Simulation summary

Experimentally, ZrC (Fm-3m) has a volume of 12.98 Å³/atom (298 K, diffraction). Within SevenNet-0 (machine-learned potential), ZrC (space group P6/mmm) is found to have a cell volume per atom of 13 Å^3/atom.
Li2RbSeCl (space group I4mm, #107) was studied in SCAN+rVV10 (remark: doubtful: the cell isn't fully relaxed), where its cell volume per atom equals 23 Å^3/atom.
Experimentally, AlFeF5 (Immm) has a volume of 11.71 Å³/atom (diffraction). Within MACE-MPA-0 (machine-learned potential), AlFeF5 (space group Immm, #71) is found to have a cell volume per atom of 12 Å^3/atom.
Within DFT-HSE06, MgCaSeS (space group Amm2, #38) (-1.2% uniaxial strain along [010]) is found to have a cell volume per atom of 24 Å^3/atom.
Experimentally, RhNb3 (Pm-3n) has a volume of 16.73 Å³/atom (diffraction). Within DFT-r2SCAN, Cr3Si-type RhNb3 is found to have a cell volume per atom of 17 Å^3/atom.
RuTiHf2N4 (space group P2/m, #10) was studied in HSE03, where its cell volume per atom equals 11 Å^3/atom.
Within vdW-DF3-opt2, GeSi5C2 (space group Amm2, #38) is found to have a cell volume per atom of 15 Å^3/atom.
Within DFT-PBEsol, Cd2SeTe (space group P-4m2) is found to have a cell volume per atom of 31 Å^3/atom.
Within r²SCAN+D3(BJ), InAgSiSe4 (space group I-4, #82) is found to have a cell volume per atom of 25 Å^3/atom.
In the lab, SrAuSb (P63/mmc) shows a volume of 27.40 Å³/atom (diffraction). SrAuSb (space group P-6m2) was studied in optB88-vdW, where its cell volume per atom equals 29 Å^3/atom.
Within HISS, ZrMoSi2 (space group P21/m) is found to have a cell volume per atom of 15 Å^3/atom.
Zr2PdP3 (space group P-4m2) was studied in DFT-HSE06, where its cell volume per atom equals 17 Å^3/atom.